Computed values

Q: What does LDA give for CrTiCN (P4/mmm) (remark: not the ground state)?
A: The density of states within about 0.2 eV of the Fermi level is 0.824 states/eV per atom, the mean Fermi velocity is 2.994 10⁵ m/s, the spin polarisation near the Fermi level is 41.18 % and the largest spin moment on one atom is 1.326 μB.

Q: What does PET-OMAD-S+D3(BJ) (machine-learned potential) give for ScB$_{7}$N$_{8}$ (Cm)?
A: The shear modulus (Hill average) is 80.21 GPa, the Young's modulus (Hill average) is 204.9 GPa and the Poisson's ratio (Hill average) is 0.278.

Q: What does PBEsol give for SiO$_{2}$ (P3$_{1}$21) (external pressure of 9 GPa)?
A: The computed band gap is 6.19 eV.
In experiments on SiO2 (quartz, P3121) at ambient pressure, the band gap is 9.0 eV (approximate).

Q: What does r2SCAN+D3(BJ) give for Sn5MgO6 (P4mm) (at 6 GPa)?
A: The computed band gap is 0.00 eV.

Task: estimate the PBE0 result for 2H delafossite CuInO$_{2}$.
Answer: computed smallest direct gap 3.081 eV

Q: What does PET-OMAD-S+D3(BJ) (machine-learned potential) give for t-HfO$_{2}$?
A: The volume is 10.7 Å³ per atom.
Experimentally, HfO2 (P21/c) has a volume of 11.53 Å³/atom (diffraction).

Q: What does mBJ give for LuAl3O6 (R3) (remark: doubtful)?
A: The hole mass (harmonic mean over directions) is 3.863 m_e.

Q: What does MACE-MPA-0 (machine-learned potential) give for ScNiP (F-43m)?
A: The formation energy is -1.03 eV per atom.

Q: What does PBE give for TiAuCu$_{2}$ (P4/mmm) (-3% biaxial strain parallel to (001))?
A: The density of states within about 0.2 eV of the Fermi level is 0.716 states/eV per atom, the spin polarisation near the Fermi level is 22.67 % and the largest spin moment on one atom is 0.353 μB.

Task: estimate the PBEsol result for rock-salt TiC (Fm-3m).
Answer: volume 9.9 Å³ per atom
Experimentally, TiC (Fm-3m) has a volume of 10.13 Å³/atom (diffraction).

Task: estimate the r²SCAN result for LaHg2 (P6/mmm) (-1% biaxial strain in the (0001) plane).
Answer: volume 26.5 Å³ per atom
In the lab, unstrained LaHg2 (P6/mmm) shows a volume of 25.83 Å³/atom (diffraction).

Q: What does PET-OMat-S (machine-learned potential) give for TiTaCo$_{6}$ (P4/mmm) (remark: without LO-TO splitting)?
A: The highest zone-center phonon frequency is 272 cm⁻¹.

Q: What does GFN1-xTB (tight binding) give for 4H-Ge (P63/mmc) (at 1.5 GPa)?
A: The volume is 23.9 Å³ per atom.
In experiments on Ge (Fd-3m) at ambient pressure, the volume is 22.64 Å³/atom (298 K, diffraction).

Q: What does r²SCAN give for Cd2ZnO3 (P-6m2)?
A: The density is 6.544 g/cm³, the mean distance to the nearest neighbour is 2.183 Å, the lattice constant a is 3.780 Å, the lattice constant c is 13.87 Å and the mean distance from the Cd site to its 5 nearest neighbours is 2.255 Å.

Q: What does PBE give for Mn$_{2}$FeSi (Fm$\bar{3}$m) (remark: not the ground state)?
A: The net magnetic moment is 0.54 μB per atom.

Task: estimate the rev-vdW-DF2 result for SnZrWSe6 (P3m1) (at 4 GPa).
Answer: density of states within about 0.2 eV of the Fermi level 0.244 states/eV per atom